Simulation summary

- Hf2TiRhIr2BiSb2 [I-4m2]: r²SCAN mean atomic volume 20.6 A^3/atom
- CrNi6O8 [Fm-3m]: r2SCAN+U+rVV10 mean atomic volume 9.6 A^3/atom
- Mo2SeTc [P4/nmm]: r²SCAN mean atomic volume 17.0 A^3/atom
- Si3As4O12 [P1]: r²SCAN mean atomic volume 14.9 A^3/atom
- Fe3Rh [I4/mmm]: revTPSS mean atomic volume 11.8 A^3/atom
- HgCd2ZnSb4 [P21]: r²SCAN mean atomic volume 28.2 A^3/atom
- GeMnO5Ti [Pnma]: r2SCAN+U mean atomic volume 12.4 A^3/atom
- BiMgSbTeO8 [C2]: r²SCAN mean atomic volume 12.1 A^3/atom
- Ca3Ge2Hf2Mo3O20 [C2/c]: HSE06 mean atomic volume 11.8 A^3/atom
- silicon carbide (SiC) [P-3m1]: HSE06 mean atomic volume 10.4 A^3/atom; vs experimental value: SiC (R3m): volume 10.33 Å³/atom (diffraction)
- YCu3Sc2S6 [R3]: r²SCAN mean atomic volume 18.8 A^3/atom
- BaPt [P6_3/mmc]: r2SCAN+rVV10 mean atomic volume 29.9 A^3/atom; vs experimental value: volume 30.01 Å³/atom (293 K, diffraction)
- Ba2HgO6Pb [C2/m]: r²SCAN mean atomic volume 15.6 A^3/atom
- CaPrSe2 [P4/mmm]: r²SCAN mean atomic volume 26.8 A^3/atom
- O5Sc2Zr [Cmcm]: r²SCAN mean atomic volume 13.5 A^3/atom
- ramsdellite titania: HSE06 mean atomic volume 11.3 A^3/atom; vs experimental value: volume 11.43 Å³/atom (diffraction)
- Al7Mg [Fm-3m]: r²SCAN mean atomic volume 16.6 A^3/atom
- AlO8Sn6 [F-43m]: r²SCAN mean atomic volume 17.8 A^3/atom
- O3PbV [P2_1/m]: r2SCAN+U mean atomic volume 14.9 A^3/atom; vs experimental value: O3PbV (P4mm): volume 13.53 Å³/atom (300 K, diffraction)
- HfNb3Ti2 [C2/m]: PBEsol mean atomic volume 17.9 A^3/atom
- BeN3SiY [Cc]: r²SCAN mean atomic volume 11.4 A^3/atom
- MgTaN2 [I41/amd]: r²SCAN mean atomic volume 10.2 A^3/atom
- Au3P6Sn5 [I-43m]: r2SCAN+rVV10 mean atomic volume 22.4 A^3/atom
- BCuS4Sr [P4_2/mnm]: r²SCAN mean atomic volume 22.8 A^3/atom
- ScTiCuAl4Si [Pmm2]: PBEsol mean atomic volume 15.1 A^3/atom
- C2Cl2Zr3 [P-3m1]: PBEsol mean atomic volume 17.1 A^3/atom
- Al4O21Re2W3 [Pc]: r²SCAN mean atomic volume 13.2 A^3/atom
- LiN3NbTc [Pnma], spin-paired calculation: r²SCAN mean atomic volume 9.8 A^3/atom
- FeGaN2 [Pna2_1]: r²SCAN mean atomic volume 11.4 A^3/atom
- Ca4N9Ti5 [C2/m]: r²SCAN mean atomic volume 11.8 A^3/atom
- N4Sr [Pnma]: r²SCAN mean atomic volume 14.4 A^3/atom
- AlGa3La2N6 [P1]: PBEsol mean atomic volume 13.7 A^3/atom